| Formula | Space group | System | Functional | Remark | Result | experimental value |
|---|---|---|---|---|---|---|
| Hf3Nb3CrN7 | Cm | - | SCAN | - | computed band gap 0.0 eV | - |
| LaLiO<sub>2</sub> | P4/mmm | - | PBE | - | computed smallest direct gap 1.113 eV | - |
| caesium silver antimony bromide double perovskite | - | - | PW91 | doubtful: it includes the strain energy of another functional's geometry | formation energy -1.2 eV per atom | - |
| Cd3ZnTe2Se2 | Pm | -2.25% biaxial strain in the (001) plane | Stillinger-Weber (force field) | - | energy relative to the unstrained cell 8.938 meV/atom; mean in-plane stress, positive in tension -2.201 GPa | - |
| Cr<sub>3</sub>Se<sub>4</sub> | - | 2D sheet | PBEsol | - | density of states within about 0.2 eV of the Fermi level 0.458 states/eV per atom; spin polarisation near the Fermi level 92.88 %; largest spin moment on one atom 3.285 μB | - |
| Ni<sub>2</sub>GeTi | Pmmn | - | PBE | - | density of states within about 0.2 eV of the Fermi level 0.523 states/eV per atom | - |
| Cd<sub>4</sub>Be<sub>2</sub>SeTe<sub>5</sub> | Pmm2 | - | PBEsol | without LO-TO splitting | highest zone-center phonon frequency 445 cm⁻¹ | - |
| Sn2SbPCl2 | - | sheet | r2SCAN+SOC | doubtful | ionization potential 5.3 eV | - |
| Pt<sub>4</sub>GeHf | P-6m2 | - | PET-MAD-S 1.6 (machine-learned potential) | - | volume 16 Å³ per atom | - |
| 2H-copper(I) gallium oxide | P6<sub>3</sub>/mmc | - | vdW-DF-cx | - | computed smallest direct gap 1.541 eV | CuGaO2 (Pna21): band gap 1.47 eV (powder, diffuse reflectance absorption edge) |
| BIT (Bi<sub>4</sub>Ti<sub>3</sub>O<sub>12</sub>) | C2/m | at 12 GPa | HSEsol | - | computed smallest direct gap 3.666 eV | - |
| MnI2 | C2/m | +1.6% uniaxial strain along [010], other dimensions held | rev-vdW-DF2 | - | mean distance to the nearest neighbour 2.891 Å; shortest distance from Mn to its first shell of neighbours 2.891 Å; longest distance from Mn to its first shell of neighbours 2.894 Å | - |
| wurtzite Si<sub>0.5</sub>Ge<sub>0.5</sub> | P6<sub>3</sub>mc | -1.2% uniaxial strain along [11-20] | BLYP | without LO-TO splitting | highest zone-center phonon frequency 387 cm⁻¹ | Si0.5Ge0.5 (diamond-type random alloy, Fd-3m): highest zone-centre phonon 490 cm⁻¹ (film, 300 K, Raman scattering) |
| In<sub>2</sub>CuNi<sub>3</sub> | P-6m2 | at 12 GPa | PBEsol | - | lattice constant a 4.178 Å; lattice constant c 5.088 Å; density 10.13 g/cm³; mean distance to the nearest neighbour 2.452 Å | - |
| gallium monophosphide (GaP) | - | - | GFN1-xTB (tight binding) | without LO-TO splitting | highest zone-center phonon frequency 300 cm⁻¹ | highest zone-centre phonon 364.8 cm⁻¹ (far-infrared ellipsometry) |
| TaTi | Cmmm | +3% biaxial strain in the (001) plane | PBEsol | - | lowest optical phonon at the zone centre (negative if imaginary) -83.25 cm⁻¹ | - |
| ordered PbS<sub>0.25</sub>Se<sub>0.75</sub> | P-6m2 | - | PBEsol | - | volume 34 Å³ per atom | - |
| NbGaSr<sub>3</sub>O<sub>7</sub> | I4mm | +2% biaxial strain in the (001) plane | PBEsol | - | energy relative to the unstrained cell 7.923 meV/atom; mean in-plane stress, positive in tension 4.800 GPa | - |
| InSc<sub>2</sub>N<sub>3</sub> | P-3m1 | -2% biaxial strain in the (10-10) plane | r2SCAN | - | volume 11 Å³ per atom | - |
| HfSSe | - | 2D sheet | LDA | - | mean in-plane Young's modulus of the sheet 77.51 N/m | - |
| Sb<sub>2</sub>B<sub>3</sub>N<sub>5</sub> | R3m | on the lattice of In2B3N5 | rSCAN | - | density of states within about 0.2 eV of the Fermi level 0.179 states/eV per atom | - |
| CuZr<sub>3</sub> | Pm-3m | - | r2SCAN | - | lattice constant a 4.302 Å; density 7.033 g/cm³; mean distance to the nearest neighbour 3.042 Å | - |
| delafossite-type copper tantalum nitride | - | - | PET-OMAD-S (machine-learned potential) | - | volume 12 Å³ per atom | volume 12.38 Å³/atom (293 K, diffraction) |
| rock-salt NaF | Fm-3m | - | PBEsol+D3 | - | volume 12 Å³ per atom | volume 12.49 Å³/atom (341 K, diffraction) |
| MnP-type palladium monogermanide | - | -0.75% uniaxial strain along [001] | r2SCAN+rVV10 | - | computed band gap 0.0 eV | - |
| Ni<sub>3</sub>PdGeSi<sub>3</sub> | Pm | - | PBEsol | - | volume 13 Å³ per atom | - |
| ordered Cd<sub>0.2</sub>Zn<sub>0.8</sub>S | R3m | - | PBE0 | - | computed band gap 3.3 eV | Cd0.2Zn0.8S (alloy, F-43m): band gap 3.25 eV (film, 190 nm, optical absorption) |
| KNbO3 | Pm-3m | +1.5% biaxial strain in the (001) plane | GW (G0W0 from PBEsol) | - | computed band gap 2.5 eV | - |
| 1T-titanium(IV) selenide | - | -2% biaxial strain in the (0001) plane | LDA | without LO-TO splitting | highest zone-center phonon frequency 319 cm⁻¹ | - |
| gallium mononitride (GaN) | P6<sub>3</sub>/mmc | - | PBE | - | formation energy 0.1 eV per atom | GaN (P63mc): formation enthalpy -100 kJ/mol |
| AgZr | Pm-3m | - | TPSS | doubtful: it includes the strain energy of another functional's geometry | energy relative to the P4/nmm structure 156.9 meV/atom | - |
| GaCuSSe | Pmm2 | -1% biaxial strain in the (001) plane | PBE | - | lattice constant a 3.819 Å; lattice constant b 3.874 Å; lattice constant c 5.643 Å; density 4.859 g/cm³; mean distance to the nearest neighbour 2.347 Å; shortest distance from S to its first shell of neighbours 2.290 Å | - |